Calculated properties

[rev-vdW-DF2] ordered WS1.5Te0.5 (No. 44): CBM effective mass = 0.45 mₑ
[DFT (PBE)] Ge2C (No. 119) (remark: doubtful): mean density of states in a window of roughly ±0.2 eV centred on EF = 0.045 states/eV per atom
[DFT (PBE)] ordered CdSe0.25Te0.375S0.375 (No. 6): mean distance between the cadmium site and the 4 closest atoms = 2.713 Å
[PBE+D4] In5GaP6 (No. 156), -1.5% [0001] uniaxial strain: theoretical bandgap = 0.5 eV
[DFT (PBE)] HfVSe2Te2, isolated sheet, +1% uniaxial strain along the shortest lattice vector: mean density of states in a window of roughly ±0.2 eV centred on EF = 0.537 states/eV per atom, spin polarization near EF = 72.00 %, largest on-site spin moment = 1.430 Bohr magnetons, elastic strain energy = 0.633 meV/atom, in-plane uniaxial stress (+ tensile, − compressive) = 0.466 N/m
[WC] In2PSb (P3m1), at 3 GPa: mean density of states in a window of roughly ±0.2 eV centred on EF = 0.045 states/eV per atom
[DFT (PBE)] ZnTiIr2 (No. 225), (111) in-plane biaxial strain of -0.8% (remark: doubtful): mean density of states in a window of roughly ±0.2 eV centred on EF = 0.103 states/eV per atom
[r2SCAN meta-GGA] Cu2TlSe2O10 (No. 12): largest on-site spin moment = 0.377 Bohr magnetons
[DFT (PBE)] Mg2FeIr5C2 (No. 127): a = 9.507 Å, lattice parameter c = 2.866 Å
[DFT (PBE)] RhZr (No. 221): theoretical bandgap = 0.0 eV; vs experiment: RhZr (phase not stated): band gap 0 eV (a metal, no gap)
[DFT (PBE)] TaVCN (R3m), on the lattice of TaNbCN: mean density of states in a window of roughly ±0.2 eV centred on EF = 0.495 states/eV per atom, mean magnitude of the group velocity on the Fermi surface = 4.123 10⁵ m/s
[EAM (force field)] L12 AuCu3 (No. 221): atomic volume = 13 A^3/atom; vs experiment: volume 13.08 Å³/atom (diffraction)
[DFT (PBE)] HfWTe2Se2, isolated sheet: ⟨dNN⟩ = 2.660 Å, distance between the outermost atomic planes = 3.512 Å, a = 3.639 Å, unit-cell edge length b = 6.282 Å, mean distance between the tungsten site and the 6 closest atoms = 2.685 Å
[DFT (PBEsol)] L12 Ni3Ge (Pm-3m), at 4 GPa: lowest zone-center optical phonon frequency (negative if imaginary) = 179.6 cm-1
[AM05] cubic HfO2 (Fm-3m): bulk modulus B0 = 262 GPa; vs experiment: HfO2 (PbCl2 type, Pnma): bulk modulus 340 GPa
[DFT (PBEsol)] Ba2SnZrO6 (P4/mmm): formation energy = -2.9 eV per atom